- F3 Ni1 P3 Ta2 [Cm, monoclinic]: r2SCAN+rVV10 ΔE_f -1.26 eV atom⁻¹
- α-hafnium nitride bromide, 2 GPa: PBE0@PBE calculated band-gap energy 3.98 eV
- Hf2 O8 Ta1 Zr1 [Pmm2, orthorhombic], (001) in-plane biaxial strain of -1%: PBE (remark: doubtful) N(E) within ~0.4 eV of E_F 0.301 states/eV per atom
- cubic scandium(III) nitride: PBE mean atomic volume 11.5 Å³/atom [experiment: volume 11.46 Å³/atom (diffraction)]
- Ga3 N5 Sb2 [R3m, rhombohedral]: PET-OMat-S (machine-learned potential) ΔE_f 0.04 eV atom⁻¹
- Bi2 Hg1 Sn1 [R3m, rhombohedral]: PBE ΔE_f 0.09 eV atom⁻¹
- Ag1 Bi2 Cu1 Li4 [R3m, rhombohedral]: PBE ΔE_f -0.33 eV atom⁻¹
- C1 Ge1 Si2 [Pmm2, orthorhombic]: PET-OMAD-S (machine-learned potential) mean atomic volume 15.4 Å³/atom
- Mo1 S1 Se1 [P-6m2, hexagonal], +3% uniaxial deformation along [11-20]: LDA calculated lowest direct bandgap 0.702 eV
- Ag2 F18 Li1 Mn6 [P321, trigonal]: PBE+U maximum spin magnetic moment on a single atom 4.630 μ_B
- trigonal elemental selenium: PET-MAD-S 1.6 (machine-learned potential) (remark: doubtful: it includes the strain energy of another functional's geometry) ΔE relative to P3121 1.52 meV per atom
- As3 Ga1 Sb2 [Imm2, orthorhombic]: PBEsol mean atomic volume 23.4 Å³/atom
- Al6PAs2Sb3 [P3m1], +0.75% biaxial strain in the (0001) plane: LDA harmonic average of the effective mass of holes over crystal directions 0.262 m₀, strain energy 1.239 meV per atom, average in-plane normal stress (+ tensile, − compressive) 1.033 GPa
- alpha-PbO2-type tin(IV) oxide, (010) in-plane biaxial strain of -2%: LDA mean atomic volume 11.6 Å³/atom [experiment: unstrained SnO2 (P42/mnm): volume 11.91 Å³/atom (diffraction)]
- delta-tungsten mononitride: AM05+SOC calculated band-gap energy 0.00 eV
- anatase hafnium(IV) oxide [I41/amd, tetragonal]: MACE-MPA-0 (machine-learned potential) (remark: without LO-TO splitting) maximum zone-center phonon frequency (no LO-TO splitting) 568 cm⁻¹ [experiment: HfO2 (P21/c): highest zone-centre phonon 773 cm⁻¹ (Raman scattering)]